Calculated properties

We ran PET-OMat-S (machine-learned potential) on OsTiP in P6̄2m (-1% biaxial strain parallel to (101̄0)) and found that its atomic volume is 13.9 Å³ per atom.
We ran PET-OMAD-S (machine-learned potential) on AlInPSb in P3m1 (+1.5% biaxial strain parallel to (112̄0)) and found that its atomic volume is 27.6 Å³ per atom.
We ran DFT (PBE) on AlZr₂N MAX phase (+1% biaxial strain parallel to (0001)) and found that its atomic volume is 16.7 Å³ per atom.
We ran EAM (force field) on CsCl-type ZrCu (-2% biaxial strain parallel to (111)) and found that its atomic volume is 16.3 Å³ per atom.
When Zn₄Cd₃MgO₈ in P3m1 (-0.5% axial strain in the [0001] direction) is calculated with DFT (PBE), the atomic volume is 14.0 Å³ per atom.
We ran DFT-LDA on TaZrC₂ in P4/mmm and found that its atomic volume is 11.5 Å³ per atom.
When Al₆NbTi in C2/m is calculated with DFT-LDA, the atomic volume is 15.2 Å³ per atom.
When Ni₆CoMn in P4/mmm (-1% axial strain in the [001] direction) is calculated with MACE-MPA-0 (machine-learned potential), the atomic volume is 11.2 Å³ per atom.
When AlBiPAs in Pmm2 (2 GPa) is calculated with DFT (PBEsol), the atomic volume is 26.2 Å³ per atom.
We ran DFT (PBE) on ordered Mg₀.₅Zn₀.₅O in P3m1 and found that its atomic volume is 12.3 Å³ per atom.
When NbTa₂C₃ in P6̄m2 (-3% axial strain in the [0001] direction) is calculated with DFT (PBEsol), the atomic volume is 12.7 Å³ per atom.
We ran Stillinger-Weber (force field) on ZnS in P3m1 (-1% biaxial strain in the (0001) plane) and found that its atomic volume is 19.6 Å³ per atom. In the lab, unstrained ZnS (10-layer polytype, P63mc) shows a volume of 19.76 Å³/atom (diffraction).
We ran DFT (PBE) on W2Mo in P-3m1 and found that its atomic volume is 16.1 Å³ per atom.
We ran MACE-MPA-0+D3(BJ) (machine-learned potential) on ordered Sc₀.₂₅Al₀.₇₅N in Pm3̄m (12 GPa) and found that its atomic volume is 8.7 Å³ per atom.
When CoFeSi₄ in R3̄m (-2.4% biaxial strain parallel to (0001)) is calculated with MACE-MPA-0 (machine-learned potential), the atomic volume is 12.7 Å³ per atom.
We ran DFT-LDA on Al2AsSb in P-4m2 and found that its atomic volume is 25.5 Å³ per atom.
We ran DFT (PBEsol) on Hg₄CdSeTe₄ in R3̄m and found that its atomic volume is 26.3 Å³ per atom.
We ran CHGNet 0.3.0 (machine-learned potential) on hexavanadium tridecaoxide in C2/m and found that its atomic volume is 12.1 Å³ per atom. As measured, it has a volume of 11.49 Å³/atom (diffraction).
We ran DFT (PBE) on Pb3Si3N8 in Pm and found that its atomic volume is 14.3 Å³ per atom.
When PbSnGe₂Se₄ in Pm (+1.5% biaxial strain parallel to (001)) is calculated with DFT-LDA, the atomic volume is 24.6 Å³ per atom.
When ordered Ga₀.₇₅Al₀.₂₅P in R3m is calculated with DFT (PBE), the atomic volume is 21.2 Å³ per atom.
We ran MACE-MPA-0 (machine-learned potential) on NiCsAs₂Te₇ in C2 (remark: doubtful: it relaxed to a cell whose proportions differ from the given one's by over 8%) and found that its atomic volume is 35.6 Å³ per atom.
We ran r2SCAN meta-GGA on ordered InSb₀.₄As₀.₆ in C2 and found that its atomic volume is 31.0 Å³ per atom.
We ran GFN1-xTB (tight binding) on Bi₃SbTe₆ in Pm (-2.4% axial strain in the [100] direction) and found that its atomic volume is 30.1 Å³ per atom.